Calculated properties

compound; symmetry; system; method; remark; highest-frequency Γ mode without LO–TO splitting [cm⁻¹]; observed
Sr3TiGeO7; I4mm; -; PBEsol; without LO-TO splitting; 689; -
CdLi2SiS3Te; Cm; -; PET-MAD-S 1.6 (machine-learned potential); without LO-TO splitting; 506; -
C22H4F8O2; P-1; at 6 GPa; rVV10; without LO-TO splitting; 3249; -
Al2Cu2NiPtTa2; P-4m2; -; HSE06; without LO-TO splitting; 311; -
In3PAs2; P-3m1; -; PET-OMat-S (machine-learned potential); without LO-TO splitting; 171; -
SnHgCu2S2Te2; Fmm2; -; MACE-MPA-0 (machine-learned potential); without LO-TO splitting; 258; -
rock-salt lead sulfide; -; +1% biaxial strain in the (110) plane, other dimensions held; r2SCAN; without LO-TO splitting; 33; unstrained PbS (Fm-3m): highest zone-centre phonon 65.04 cm⁻¹ (300 K, zone-centre TO phonon)
CdAuLa2Si2; P-6m2; -; SevenNet-0 (machine-learned potential); without LO-TO splitting; 266; -
CO2; Pbcn; -2.25% biaxial strain in the (100) plane, other dimensions held; PET-MAD-S 1.6+D3(BJ) (machine-learned potential); without LO-TO splitting; 2326; CO2 (alpha-CO2 (cubic), Pa-3): highest zone-centre phonon 2344 cm⁻¹ (film, 65 K, infrared transmission spectroscopy)
CdPb2Cl6; P-31m; -; LDA; without LO-TO splitting; 223; -
V6MoFe; Pm-3; -; MACE-MPA-0 (machine-learned potential); without LO-TO splitting; 255; -
Ni2CoFe; Imm2; -; PET-OMat-S (machine-learned potential); without LO-TO splitting; 295; -